First-principles data

As measured, SnO2 (P42/mnm) has a highest zone-centre phonon of 777 cm⁻¹ (rutile, single crystal, B2g mode). With r2SCAN+D3(BJ)-ATM, we obtain for tetragonal rutile SnO2 (remark: without LO-TO splitting) a highest phonon wavenumber at q = 0 (without LO–TO splitting) of 770 1/cm.
With DFT-PBE, we obtain for Ti3LiO4 (space group Cmmm) a cell volume per atom of 9.3 A^3/atom.
Calculations on MnP-type PtSi (under biaxial strain of -1.2% in the (001) plane) with DFT-PBEsol yield a DOS within ~0.2 eV of EF of 0.243 states/eV per atom, an E_strained − E_unstrained of 4.081 meV atom⁻¹ and an average in-plane stress (tensile positive) of -3.569 GPa.
Calculations on HfZr3Se8 (space group Amm2) with DFT (r2SCAN) yield a conduction-band effective mass of 0.61 m₀.
Calculations on ordered Hg0.25Zn0.75Te (space group Amm2) (ε = -3% along [010], all other strain components zero) with DFT (LDA) yield a calculated Eg of 0.82 eV.
With vdW-DF-cx, we obtain for Hf4CN2 (space group I4/mmm) a DOS within ~0.2 eV of EF of 0.458 states/eV per atom.
Calculations on ordered Zr0.5Hf0.5N (space group Pmmn) with DFT-PBE yield a longest Zr bond length in the first coordination shell of 2.311 Å.
With hybrid DFT (HSE06), we obtain for TiSnPb2O6 (space group R3m) (+2% biaxial strain in (0001), no Poisson relaxation) a calculated Eg of 3.80 eV.
Calculations on Ca2BaSb2 (space group P-3m1) with GW (G₀W₀@PBE) yield a calculated direct gap Eg,dir of 2.283 eV.
Calculations on Ru3TaTi2 (space group P4/mmm) with DFT-PBEsol (remark: doubtful: it includes the strain energy of another functional's geometry) yield a ΔHf of -0.62 eV/atom.
Measurements on RuNb (Pm-3m) find a = 3.184 Å (diffraction). Calculations on beta-RuNb with DFT-PBEsol yield a calculated density of 10.43 g/cm³, a ⟨dNN⟩ of 2.717 Å, a cell parameter a of 3.137 Å and a mean distance d_avg of the 8 nearest atoms from the Nb site of 2.717 Å.
Calculations on Sn3S5Se (space group P3m1) (-1.5% biaxial strain in the (0001) plane) with HSE06@PBE yield a calculated Eg of 1.31 eV.
With PET-OMAD-S (machine-learned potential), we obtain for ZnCd4Se2Te3 (space group Imm2) a bulk modulus B0 of 45 GPa.
Calculations on Sn2GeSiO8 (space group P2/m) (under biaxial strain of +3% in the (001) plane) with DFT-PBE yield a conduction-band effective mass of 0.21 m₀.
With DFT (LDA), we obtain for AlIn3P3As (space group P3m1) ([0001] axis strained uniaxially by -0.75%) a calculated direct gap Eg,dir of 0.476 eV.
With PET-OMat-S (machine-learned potential), we obtain for ordered W0.5Mo0.5O3 (space group Cmm2) (relaxed from Cmm2 form 1) a cell volume per atom of 14.4 A^3/atom.